First-principles data

Hf2GeTe2 (P-3c1)
functional: r²SCAN+D4
ΔHf: -0.86 eV atom⁻¹

Ba2ScTeO6 (Fm-3m)
functional: r²SCAN
ΔHf: -2.66 eV atom⁻¹

LiCa2Mg2AlN4 (C2/m)
functional: r²SCAN
ΔHf: -1.07 eV atom⁻¹

Cu15Sb4SiTe20 (I-4)
functional: r²SCAN
ΔHf: -0.10 eV atom⁻¹

silicon carbide (SiC) (P-3m1)
functional: HSE
ΔHf: -0.15 eV atom⁻¹
lab value: SiC (3C, F-43m): formation enthalpy -62.7 kJ/mol (298 K)

Ta2GeB2 (Pmmn)
functional: r²SCAN
ΔHf: -0.56 eV atom⁻¹

CuAu-type copper indium sulfide
functional: PBE0
ΔHf: -0.65 eV atom⁻¹
lab value: CuInS2 (I-42d): formation enthalpy -222 kJ/mol (give or take 0.034, from 902 to 1,110 K, by Knudsen-cell mass spectrometry)

Sc9Al4N6 (Cmcm)
functional: r²SCAN
ΔHf: -1.48 eV atom⁻¹

Hf16Al31 (Amm2), without spin polarization
functional: r²SCAN
ΔHf: -0.48 eV atom⁻¹

CuAl2SiO6 (P1)
functional: r²SCAN+U
ΔHf: -2.68 eV atom⁻¹

NaHf3TaC3Se2 (R3m)
functional: r²SCAN
ΔHf: -1.12 eV atom⁻¹

Ca3PbSn4O12 (Pm)
functional: r²SCAN
ΔHf: -2.26 eV atom⁻¹

AcPdTl (P63/mmc)
functional: r²SCAN
ΔHf: -0.64 eV atom⁻¹

NaLiBi2O6 (P-1)
functional: r²SCAN+rVV10
ΔHf: -1.32 eV atom⁻¹

Ti4Pd20AgAu11In4 (P-1)
functional: r²SCAN
ΔHf: -0.44 eV atom⁻¹

Ra2BaLaPd4 (P21/m)
functional: r²SCAN
ΔHf: -0.59 eV atom⁻¹